Task: estimate the hybrid DFT (HSE06) result for HfRhGa (space group P6̄2m, #189) (remark: doubtful).
Answer: density of states within about 0.2 eV of the Fermi level 0.300 states/eV per atom

Q: What does PET-OMAD-S (machine-learned potential) give for Sn₃S (space group Pmm2, #25) (+3% (001) biaxial strain, out-of-plane dimension fixed)?
A: The energy relative to the unstrained cell is 17.01 meV/atom and the mean in-plane stress, positive in tension is 3.196 GPa.

Q: What does hybrid DFT (HSE06) give for TiVB₆ (space group Cm, #8)?
A: The lowest optical phonon at the zone centre (negative if imaginary) is 336.8 cm⁻¹.

Task: estimate the DFT-PBEsol result for Ti₆CSe₂ (space group C2/m, #12) (biaxially strained by -1.2% in the (001) plane).
Answer: density of states within about 0.2 eV of the Fermi level 0.662 states/eV per atom, energy relative to the unstrained cell 3.219 meV/atom and mean in-plane stress, positive in tension -3.055 GPa

Task: estimate the hybrid DFT (HSE06) result for Zr₆CBi (space group R3̄, #148) (at the lattice parameters of Zr₆CSb).
Answer: computed band gap 0.0 eV

Task: estimate the rSCAN result for Mg2Cu (space group P4/mmm).
Answer: density of states within about 0.2 eV of the Fermi level 0.364 states/eV per atom and mean Fermi velocity 9.659 10⁵ m/s

Q: What does hybrid DFT (HSE06) give for Ba6MgAu (space group I4/mmm)?
A: The lowest optical phonon at the zone centre (negative if imaginary) is 25.77 cm⁻¹.

Q: What does PET-MAD-S 1.6 (machine-learned potential) give for Hf6InBi (space group Pm-3)?
A: The shear modulus (Hill average) is 44.05 GPa, the Young's modulus (Hill average) is 115.5 GPa, the elastic constant C11 is 195.2 GPa, the elastic constant C12 is 54.89 GPa, the elastic constant C44 is 31.96 GPa and the Poisson's ratio (Hill average) is 0.311.

Task: estimate the r2SCAN+rVV10 result for SnTe₃ (space group Cmcm, #63).
Answer: density 6.543 g/cm³, mean distance to the nearest neighbour 3.077 Å, lattice constant a 4.351 Å, lattice constant b 26.88 Å, lattice constant c 4.354 Å and shortest distance from Sn to another atom 3.074 Å

Task: estimate the DFT-PBEsol result for MnCo2Al2Ga2 (space group Fmm2).
Answer: net moment 0.2 μB per atom

Q: What does PET-OMat-S (machine-learned potential) give for Hf4MnPd3 (space group P4/mmm)?
A: The volume is 18 Å³ per atom.

Task: estimate the PET-OMat-S (machine-learned potential) result for Lu₃Ru₂Zn₄ (space group C2/m, #12).
Answer: volume 19 Å³ per atom

Experiment gives unstrained VAu4 (I4/m) an ordered moment of 1 μB (for V, pulsed-field magnetization).
Task: estimate the DFT-PBEsol result for VAu₄ (space group C2/m, #12) (biaxially strained by -0.8% in the (001) plane).
Answer: density of states within about 0.4 eV of the Fermi level 0.760 states/eV per atom, largest spin moment on one atom 2.002 μB, energy relative to the unstrained cell 1.211 meV/atom and mean in-plane stress, positive in tension -1.571 GPa

Task: estimate the AM05 result for Ag5Sn (space group R32).
Answer: energy of formation 0.0 eV per atom

Task: estimate the PET-OMat-S (machine-learned potential) result for Mo₂RhCo₅ (space group Amm2, #38).
Answer: volume 12 Å³ per atom

Q: What does r2SCAN0 give for TiPtPb (space group F-43m)?
A: The computed smallest direct gap is 2.901 eV.

Task: estimate the DFT (r2SCAN) result for Mo2Co3 (space group R-3m) (on the lattice of Fe2Co3).
Answer: mean distance to the nearest neighbour 2.429 Å and mean distance from the Mo site to its 8 nearest neighbours 2.457 Å

Task: estimate the TASK result for rhombohedral PbZrO₃ (space group R3c, #161).
Answer: median energy of the optical transitions 8.035 eV

Q: What does DFT-PBEsol give for Al₂RuCu₂ (space group I4/mmm, #139) (at the lattice parameters of Al₂CoCu₂)?
A: The computed band gap is 0.0 eV.

When unstrained CsYHgSe3 (orthorhombic, Cmcm) is measured, the band gap is 2.54 eV (single crystal, (001) face, measured on (001) crystal face).
Q: What does hybrid DFT (HSE06) give for CsYHgSe₃ (space group Cmcm, #63) (+1.5% [010] uniaxial strain)?
A: The computed band gap is 2.3 eV.

Experiment gives HgF (I4/mmm) a density of 8.73 g/cm³ (given as specific gravity).
Task: estimate the HSE06+D3 result for HgF (space group I4/mmm, #139).
Answer: density 9.485 g/cm³

Q: What does AM05 give for CsNaLiNiO₂ (space group I4̄m2, #119)?
A: The density of states within about 0.2 eV of the Fermi level is 0.766 states/eV per atom, the spin polarisation near the Fermi level is -100 % and the largest spin moment on one atom is 0.758 μB.

Task: estimate the DFT-PBEsol result for CuNb (space group Pm3̄m, #221) (remark: without LO-TO splitting).
Answer: top optical phonon 163 cm⁻¹

Task: estimate the DFT (r2SCAN) result for Al2TaNbO8 (space group Pnc2) (at 12 GPa).
Answer: hole mass (harmonic mean over directions) 1.452 m_e